First-principles data

SnSiC2 (P3m1, No. 156), uniaxial strain ε = -2% along [0001]
functional: PW91
hole eff. mass (directional harmonic avg.): 0.548 m0

Al3Ta2C4 (P63/mmc, No. 194), 10 GPa
functional: r²SCAN
lattice constant a: 3.243 angstrom
c-axis lattice parameter: 21.13 angstrom
density: 8.467 g/cm3
mean nearest-neighbor separation: 2.025 angstrom
shortest Ta–neighbor distance in the first coordination shell: 2.185 angstrom
longest Ta–X distance (X = first-shell neighbor): 2.410 angstrom

NbTaO5 (Pmc21, No. 26)
functional: HSE06@PBE
calculated minimum direct band gap: 4.554 eV

LaSb5O12 (R-3m, No. 166), -1.2% (0001) biaxial strain
functional: CHGNet 0.3.0+D3(BJ) (machine-learned potential)
volume per atom: 13.8 Å³/atom
experiment: unstrained LaSb5O12 (R-3m): volume = 13.96 Å³/atom (293 K, diffraction)

Pd8Gd6Be15 (Fm-3m, No. 225)
functional: PBE+U
maximum local spin moment: 6.990 μB

SnPbS2 (R-3m, No. 166)
functional: r²SCAN
calculated minimum direct band gap: 0.160 eV

Ge2SeTe (R-3m)
functional: GGA-PBEsol
volume per atom: 23.5 Å³/atom

Cr2LiIO6 (P-31m, No. 162)
functional: PBE+U
lattice constant a: 5.023 angstrom
c-axis lattice parameter: 4.978 angstrom